Calculated properties

r²SCANh gives Cs2MoCl4Br2 (I4/mmm) (remark: doubtful) a calculated widest gap near the Fermi level of 1.111 eV.

PBEsol predicts that the neutral aluminum vacancy (site 1 of 2) in AlGa₂P₃ (Pm) (24 atoms/cell) has a calculated widest gap near the Fermi level of 1.221 eV and a calculated gap between filled and empty levels of 0.000 eV.

Experimentally, undoped HgS (P3221) has a band gap of 2.0 eV. HSE06 gives V substituting for Hg in cinnabar (HgS) (P3221) (1 in 12) (remark: doubtful) a calculated widest gap near the Fermi level of 1.503 eV.

As measured, undoped AlSb (zincblende, F-43m) has a band gap of 1.62 eV. GW (G0W0 from r²SCAN) predicts that vanadium replacing aluminum in cubic AlSb (substituted fraction x = 1/16) has a calculated widest gap near the Fermi level of 1.117 eV and a calculated gap between filled and empty levels of 1.117 eV.

evGW0@r²SCAN gives a neutral interstitial oxygen atom in AlB₄N₅ (I-4) (30 atoms/cell) a calculated widest gap near the Fermi level of 5.676 eV and a calculated gap between filled and empty levels of 5.676 eV.

In the lab, undoped MgGeP2 (sphalerite, F-43m) shows a band gap of 2.0 eV. HSE06 gives platinum replacing germanium in chalcopyrite MgGeP₂ (substituted fraction x = 1/8) a calculated widest gap near the Fermi level of 0.857 eV and a calculated gap between filled and empty levels of 0.000 eV.

As measured, undoped CuGeO3 (Pmma) has an optical gap of 3.5 eV (roughly, at an unstated temperature, from the absorption edge). LDA+U predicts that sodium replacing germanium in orthorhombic CuGeO₃ (substituted fraction x = 1/6) (remark: not the ground state; doubtful: the moment doesn't fit the electron count, so bands are partly filled on this k-mesh) has a calculated widest gap near the Fermi level of 0.405 eV and a calculated gap between filled and empty levels of 0.000 eV.

HSE06 gives the neutral sodium vacancy (site 1 of 2) in Na₃BS₃ (C2/c) (28 atoms/cell) a calculated widest gap near the Fermi level of 3.005 eV, a calculated gap between filled and empty levels of 0.000 eV, a net spin moment of the cell of 1 μB and a largest spin moment on one atom of 0.090 μB.

PBEsol+D3(BJ) gives nitrogen replacing phosphorus (site 2 of 2) in Ga₄P₃Sb (I-42m) (substituted fraction x = 1/12) a calculated widest gap near the Fermi level of 0.660 eV and a calculated gap between filled and empty levels of 0.660 eV.

HSE06 predicts that a neutral Se vacancy (site 1 of 2) in YScCu2O2Se2 (P4mm) (32-atom cell) has a calculated widest gap near the Fermi level of 1.522 eV and a calculated gap between filled and empty levels of 1.522 eV.

r²SCAN0 predicts that CaSrTe₄ (P4/nbm) has a calculated widest gap near the Fermi level of 1.627 eV and a calculated gap between filled and empty levels of 1.627 eV.

When ZnO2 (Pa-3) is measured, the band gap is 4.5 eV (nanostructure, optical measurement). optPBE-vdW gives palladium replacing zinc in pyrite-type ZnO₂ (substituted fraction x = 1/16) a calculated widest gap near the Fermi level of 0.798 eV and a calculated gap between filled and empty levels of 0.798 eV.